When Cd2BeSSe2 (Imm2) is calculated with PET-OMat-S (machine-learned potential), the formation energy is -0.63 eV per atom. When MoNbTaZrS8 (Pm) (periodic 2/2 multilayer) is calculated with rev-vdW-DF2, the formation energy is -1.20 eV per atom. We ran sX-LDA on body-centered cubic gold and found that its volume is 17.4 Å³ per atom. As measured, Au (Fm-3m) has a volume of 16.96 Å³/atom (diffraction). When Bi2PbSnO4Cl2 (Amm2) is calculated with r²SCAN, the volume is 19.3 Å³ per atom. When Ba2Sr2AgAuO4F2 (Cm) (2 + 2 superlattice) is calculated with HSE, the density is 5.628 g/cm³, the mean distance to the nearest neighbour is 2.294 Å, the lattice constant a is 17.90 Å, the lattice constant b is 4.051 Å, the lattice constant c is 7.033 Å and the β of the conventional cell is 97.65 °. We ran GGA-PBEsol on Zn2AuPtLa (P4/nmm) and found that its volume is 19.4 Å³ per atom. We ran r²SCAN on FeNb2 (I4/mmm) and found that its volume is 16.0 Å³ per atom. We ran HSE on MgCaRbCsSb2 (Pmm2) (periodic 1/1 multilayer) and found that its volume is 39.0 Å³ per atom. When GaAuBa (Pnma) is calculated with PET-MAD-S 1.6 (machine-learned potential), the bulk modulus is 44 GPa. When TiHfBr6 (P-31m) is calculated with r2SCAN+D3(BJ) (remark: doubtful: the k-mesh, or the interpolation on it, may be too coarse), the spin polarisation near the Fermi level is 68.09 % and the largest spin moment on one atom is 0.619 μB. We ran MACE-MPA-0 (machine-learned potential) on Ru2Hf2SiGe (P-6m2) (periodic 1/1 multilayer) and found that its formation energy is -0.62 eV per atom. When scheelite-type calcium molybdate is calculated with r2SCAN+rVV10, the calculated band gap is 3.75 eV. Experiment gives CaMoO4 (I41/a) a band gap of 3.87 eV (powder, optical band gap). When Ti2Ni2SiGe (P21/m) (2 + 2 superlattice) is calculated with v2-sregTM, the density of states within about 0.4 eV of the Fermi level is 0.527 states/eV per atom. We ran AM05 on Y2Co3RuGe4 (P-4m2) and found that its magnetic moment is 0.06 μB per atom. When B1 tantalum monocarbide is calculated with GGA-PBEsol, the calculated band gap is 0.00 eV. We ran HSE12s on HgZnAg2Pd4 (Pmma) (periodic 2/2 multilayer) and found that its density of states within about 0.4 eV of the Fermi level is 0.207 states/eV per atom.